{"formula": "Ga3Al3Sb4As2", "sg": "P3m1, #156", "xc": "PBEsol", "elastic constant C44 [GPa]": 28.05, "Poisson's ratio (Hill average)": 0.268, "Vickers hardness (empirical estimate) [GPa]": 4.721, "longitudinal speed of sound in a polycrystal [km/s]": 4.537, "transverse speed of sound in a polycrystal [km/s]": 2.556, "elastic Debye temperature [K]": 282.9}
{"formula": "Nb6W", "sg": "C2/m, #12", "xc": "r²SCAN", "mean distance from the Nb site to its 8 nearest neighbours [Å]": 2.843}
{"formula": "NbZnAgO4", "sg": "C2, #5", "case": "chemically ordered, C2", "xc": "r2SCANh", "theoretical band gap [eV]": 2.41}
{"formula": "PdMoWV", "sg": "P4/nmm, #129", "xc": "HSE06", "density of states within about 0.4 eV of the Fermi level [states/eV per atom]": 0.531}
{"formula": "ordered Bi2S1.5Te1.5", "sg": "Cm, #8", "xc": "r2SCAN+D4", "theoretical band gap [eV]": 0.55, "experiment": "Bi2S1.5Te1.5 (alloy, R-3m): band gap = 0.2 eV (ARPES at 10-80 K)"}
{"formula": "B19 PtNb", "case": "+2.4% shear deformation between [010] and [001]", "xc": "PBEsol", "density of states within about 0.2 eV of the Fermi level [states/eV per atom]": 0.841, "mean Fermi velocity [10⁵ m/s]": 4.088, "energy relative to the unstrained cell [meV/atom]": 2.314, "shear stress [GPa]": 1.946}
{"formula": "Pd2Pt2La4As3P", "sg": "C2, #5", "case": "(001) biaxial strain, ε = +2%", "xc": "MACE-MPA-0 (machine-learned potential)", "energy relative to the unstrained cell [meV/atom]": 10.93, "mean in-plane stress, positive in tension [GPa]": 3.755}
{"formula": "MnS (manganese sulfide)", "sg": "P6_3mc, #186", "xc": "HSE06", "remark": "not the ground state", "volume [Å³ per atom]": 23.0, "experiment": "MnS (F-43m): volume = 21.95 Å³/atom (diffraction)"}
{"formula": "C11b PdTi2", "case": "+1.5% [001] uniaxial strain, lateral dimensions fixed", "xc": "LAK", "density of states within about 0.2 eV of the Fermi level [states/eV per atom]": 0.610, "mean Fermi velocity [10⁵ m/s]": 4.414}
{"formula": "Mo5Ru4Nb", "sg": "P4/mmm, #123", "xc": "PET-OMat-S (machine-learned potential)", "remark": "without LO-TO splitting", "highest zone-center phonon frequency [cm⁻¹]": 229}
{"formula": "Cr6FeCo5", "sg": "Immm", "xc": "SCAN+rVV10", "remark": "doubtful: it includes the strain energy of another functional's geometry", "formation energy [eV per atom]": 0.22}
{"formula": "KAg3CdC6N6", "sg": "P312", "case": "+1.5% biaxial strain in the (0001) plane", "xc": "r²SCAN", "volume [Å³ per atom]": 20.2}